{"formula": "Ti-Cu-Al compound TiCuAl", "sg": "Imma, orthorhombic", "xc": "r2SCAN", "a [Å]": 4.949, "unit-cell parameter b [Å]": 5.079, "lattice parameter c [Å]": 6.909, "density [g/cm^3]": 5.293, "nearest-neighbor distance averaged over all atoms [Å]": 2.607}
{"formula": "V2S3", "sg": "R-3c", "case": "at 4 GPa", "xc": "r2SCAN", "a [Å]": 5.619, "lattice parameter c [Å]": 16.57, "density [g/cm^3]": 4.356, "nearest-neighbor distance averaged over all atoms [Å]": 2.307, "experiment": "V2S3 (phase not stated) at ambient pressure: density 4.7 g/cm³ (specific gravity)"}
{"formula": "Y-Pd-In-Al compound Y₃PdIn₂Al₃", "sg": "P6̄2m, hexagonal", "xc": "r2SCAN", "a [Å]": 7.170, "lattice parameter c [Å]": 4.429, "density [g/cm^3]": 5.757, "nearest-neighbor distance averaged over all atoms [Å]": 2.823}
{"formula": "monoclinic wolframite scandium orthoniobate", "case": "biaxial ε∥ = +2%, (001) plane", "xc": "r2SCAN", "a [Å]": 4.918, "unit-cell parameter b [Å]": 5.802, "lattice parameter c [Å]": 5.006, "density [g/cm^3]": 4.694, "nearest-neighbor distance averaged over all atoms [Å]": 1.947, "distance from scandium to the closest atom in its first coordination shell [Å]": 2.075}
{"formula": "TiPtAl", "sg": "P63/mmc", "case": "+2.4% uniaxial strain along [11-20]", "xc": "r2SCAN", "a [Å]": 4.409, "lattice parameter c [Å]": 5.401, "density [g/cm^3]": 9.710, "nearest-neighbor distance averaged over all atoms [Å]": 2.591, "distance from aluminum to the closest atom in its first coordination shell [Å]": 2.536, "maximum distance from Al to its first-shell neighbors [Å]": 2.917, "experiment": "unstrained TiPtAl (P63/mmc): a = 4.393, c = 5.484 Å (single crystal, single-crystal X-ray diffraction)"}
{"formula": "caesium hexafluorosilicate", "sg": "Fm3̄m, cubic", "xc": "HSE06", "a [Å]": 8.991, "density [g/cm^3]": 3.727, "nearest-neighbor distance averaged over all atoms [Å]": 2.040, "experiment": "a = 8.89 Å (K2PtCl6 type (J1_1))"}
{"formula": "distrontium copper trioxide", "sg": "Immm, orthorhombic", "xc": "r2SCAN", "a [Å]": 3.510, "unit-cell parameter b [Å]": 3.927, "lattice parameter c [Å]": 12.60, "density [g/cm^3]": 5.486, "nearest-neighbor distance averaged over all atoms [Å]": 2.134, "experiment": "a = 12.72, b = 3.904, c = 3.496 Å (orthorhombic chain cuprate, powder X-ray diffraction, on the paper's own axes)"}
{"formula": "magnesium beryllium zinc sulfide (MgBe₂ZnS₄)", "sg": "P4̄2m, tetragonal", "xc": "HSE06", "a [Å]": 5.140, "lattice parameter c [Å]": 5.325, "density [g/cm^3]": 2.785, "nearest-neighbor distance averaged over all atoms [Å]": 2.204, "distance from zinc to the closest atom in its first coordination shell [Å]": 2.342, "maximum distance from Zn to its first-shell neighbors [Å]": 2.342}
{"formula": "scandium aluminum nitride (ScAlN₂)", "sg": "P4/mmm, tetragonal", "case": "biaxial ε∥ = -2.4%, (001) plane", "xc": "HSE06", "a [Å]": 2.971, "lattice parameter c [Å]": 4.388, "density [g/cm^3]": 4.287, "nearest-neighbor distance averaged over all atoms [Å]": 2.101, "distance from scandium to the closest atom in its first coordination shell [Å]": 2.101, "maximum distance from Sc to its first-shell neighbors [Å]": 2.194}
{"formula": "Mg2SnSiP4", "sg": "I-4", "xc": "HSE06", "a [Å]": 5.796, "lattice parameter c [Å]": 10.87, "density [g/cm^3]": 2.905, "nearest-neighbor distance averaged over all atoms [Å]": 2.359}
{"formula": "cesium potassium gold phosphide (Cs₃KAu₂P₂)", "sg": "Pm, monoclinic", "xc": "r2SCAN", "a [Å]": 6.427, "unit-cell parameter b [Å]": 6.600, "lattice parameter c [Å]": 6.755, "density [g/cm^3]": 5.498, "nearest-neighbor distance averaged over all atoms [Å]": 2.986, "lattice angle β of the conventional cell [°]": 109.6}
{"formula": "RuIr3", "sg": "Pmmm", "xc": "r2SCAN", "a [Å]": 2.712, "unit-cell parameter b [Å]": 3.834, "lattice parameter c [Å]": 5.426, "density [g/cm^3]": 19.95, "nearest-neighbor distance averaged over all atoms [Å]": 2.694}
{"formula": "InCoF6", "sg": "R-3", "xc": "r2SCAN", "remark": "doubtful: two programs disagree under PBEsol", "a [Å]": 5.106}
{"formula": "chalcopyrite CuBSe₂", "sg": "I4̄2d, tetragonal", "case": "biaxial ε∥ = +1.5%, (001) plane", "xc": "r2SCAN", "a [Å]": 5.366, "lattice parameter c [Å]": 9.516, "density [g/cm^3]": 5.632, "nearest-neighbor distance averaged over all atoms [Å]": 2.172, "distance from boron to the closest atom in its first coordination shell [Å]": 2.095, "maximum distance from B to its first-shell neighbors [Å]": 2.095}
{"formula": "Al₂In₂PAsSb₂", "sg": "Cm, monoclinic", "case": "-1% [100] uniaxial strain", "xc": "HSE06", "a [Å]": 14.13, "unit-cell parameter b [Å]": 4.283, "lattice parameter c [Å]": 7.451, "density [g/cm^3]": 4.728, "nearest-neighbor distance averaged over all atoms [Å]": 2.536, "distance from indium to the closest atom in its first coordination shell [Å]": 2.548}
{"formula": "hafnium zirconium titanium sulfide (HfZrTi₂S₈)", "sg": "P3m1, trigonal", "case": "-1% [112̄0] uniaxial strain", "xc": "r2SCAN+D3(BJ)", "a [Å]": 3.534, "lattice parameter c [Å]": 23.11, "density [g/cm^3]": 4.157, "nearest-neighbor distance averaged over all atoms [Å]": 2.481, "distance from sulfur to the closest atom in its first coordination shell [Å]": 2.441, "maximum distance from S to its first-shell neighbors [Å]": 2.537}
{"formula": "Sc-Ag-Ga compound ScAgGa", "sg": "Imm2, orthorhombic", "xc": "r2SCAN", "a [Å]": 4.450, "unit-cell parameter b [Å]": 6.489, "lattice parameter c [Å]": 7.683, "density [g/cm^3]": 6.664, "nearest-neighbor distance averaged over all atoms [Å]": 2.705}
{"formula": "TiPdZn2", "sg": "F-43m", "xc": "r2SCAN", "a [Å]": 6.143, "density [g/cm^3]": 8.169, "nearest-neighbor distance averaged over all atoms [Å]": 2.660}
{"formula": "V-W compound V₅W₄", "sg": "P3̄m1, trigonal", "xc": "r2SCAN", "a [Å]": 4.330, "lattice parameter c [Å]": 7.941, "density [g/cm^3]": 12.75, "nearest-neighbor distance averaged over all atoms [Å]": 2.639}
{"formula": "Hf₂TiSiC₄", "sg": "P3m1, trigonal", "xc": "r2SCAN", "a [Å]": 3.404, "lattice parameter c [Å]": 11.01, "density [g/cm^3]": 7.228, "nearest-neighbor distance averaged over all atoms [Å]": 2.022}
{"formula": "magnesium boronitride", "sg": "P4/mmm, tetragonal", "case": "biaxial ε∥ = -0.8%, (001) plane", "xc": "r2SCAN", "a [Å]": 3.052, "lattice parameter c [Å]": 7.870, "density [g/cm^3]": 2.848, "nearest-neighbor distance averaged over all atoms [Å]": 1.749, "distance from magnesium to the closest atom in its first coordination shell [Å]": 2.022, "maximum distance from Mg to its first-shell neighbors [Å]": 2.233, "experiment": "Mg3BN3 (tetragonal, high-pressure phase): density 2.75 g/cm³"}
{"formula": "In4Sb3P", "sg": "Cm", "xc": "r2SCAN", "a [Å]": 16.77, "unit-cell parameter b [Å]": 4.518, "lattice parameter c [Å]": 7.802, "density [g/cm^3]": 5.429, "nearest-neighbor distance averaged over all atoms [Å]": 2.706, "lattice angle β of the conventional cell [°]": 117.7}
{"formula": "Ag-Zn-In compound Ag₂ZnIn", "sg": "Cmmm, orthorhombic", "xc": "r2SCAN", "a [Å]": 5.952, "unit-cell parameter b [Å]": 7.837, "lattice parameter c [Å]": 3.073, "density [g/cm^3]": 9.175, "nearest-neighbor distance averaged over all atoms [Å]": 2.901}
{"formula": "In₃GaP₂Sb₂", "sg": "Cm, monoclinic", "case": "at 1 gigapascals", "xc": "r2SCAN", "a [Å]": 14.30, "unit-cell parameter b [Å]": 4.286, "lattice parameter c [Å]": 7.466, "density [g/cm^3]": 5.308, "nearest-neighbor distance averaged over all atoms [Å]": 2.548, "distance from indium to the closest atom in its first coordination shell [Å]": 2.518}
{"formula": "Mg-Cu-Al compound MgCuAl", "sg": "Cmcm, orthorhombic", "xc": "r2SCAN", "a [Å]": 4.056, "unit-cell parameter b [Å]": 9.446, "lattice parameter c [Å]": 5.088, "density [g/cm^3]": 3.913, "nearest-neighbor distance averaged over all atoms [Å]": 2.562}
{"formula": "MgCd2Te3", "sg": "P3m1", "xc": "r2SCAN", "a [Å]": 4.619, "lattice parameter c [Å]": 22.57, "density [g/cm^3]": 5.031, "nearest-neighbor distance averaged over all atoms [Å]": 2.819}
{"formula": "barium mercury selenide (BaHgSe₂)", "sg": "Amm2, orthorhombic", "case": "-1% [100] uniaxial strain", "xc": "r2SCAN", "a [Å]": 4.356, "unit-cell parameter b [Å]": 11.69, "lattice parameter c [Å]": 9.972, "density [g/cm^3]": 6.489, "nearest-neighbor distance averaged over all atoms [Å]": 2.735, "distance from selenium to the closest atom in its first coordination shell [Å]": 2.482}
{"formula": "zinc monoxide", "sg": "P4₂/mnm, tetragonal", "xc": "r2SCAN", "a [Å]": 5.528, "lattice parameter c [Å]": 3.252, "density [g/cm^3]": 5.439, "nearest-neighbor distance averaged over all atoms [Å]": 1.943, "distance from zinc to the closest atom in its first coordination shell [Å]": 1.943, "maximum distance from Zn to its first-shell neighbors [Å]": 2.012, "experiment": "ZnO (phase not stated): density 5.68 g/cm³ (single crystal, hexagonal, class 6mm)"}
{"formula": "V-Cr-W compound V₃Cr₂W₇", "sg": "Immm, orthorhombic", "case": "biaxial ε∥ = +2.4%, (100) plane", "xc": "r2SCAN", "a [Å]": 4.243, "unit-cell parameter b [Å]": 6.285, "lattice parameter c [Å]": 13.31, "density [g/cm^3]": 14.44, "nearest-neighbor distance averaged over all atoms [Å]": 2.632, "distance from chromium to the closest atom in its first coordination shell [Å]": 2.628}
{"formula": "In-Sn compound In₂Sn", "sg": "C2/m, monoclinic", "xc": "PBEsol", "a [Å]": 10.34, "unit-cell parameter b [Å]": 4.616, "lattice parameter c [Å]": 6.762, "density [g/cm^3]": 7.433, "nearest-neighbor distance averaged over all atoms [Å]": 3.252, "lattice angle β of the conventional cell [°]": 105.4}
{"formula": "Cr3Si", "sg": "Pm-3n", "case": "-1% biaxial strain in the (111) plane", "xc": "r2SCAN", "a [Å]": 4.461, "density [g/cm^3]": 6.890, "nearest-neighbor distance averaged over all atoms [Å]": 2.293, "distance from silicon to the closest atom in its first coordination shell [Å]": 2.483, "maximum distance from Si to its first-shell neighbors [Å]": 2.504, "relative change in the (111) interplanar spacing [%]": 0.698, "experiment": "unstrained Cr3Si (A15, Pm-3n): a = 4.555 Å, density 6.52 g/cm³ (pycnometric)"}
{"formula": "francium palladium oxide (FrPdO₂)", "sg": "Cmcm, orthorhombic", "xc": "r2SCAN", "a [Å]": 5.445, "unit-cell parameter b [Å]": 12.54, "lattice parameter c [Å]": 5.921, "density [g/cm^3]": 5.936, "nearest-neighbor distance averaged over all atoms [Å]": 2.233}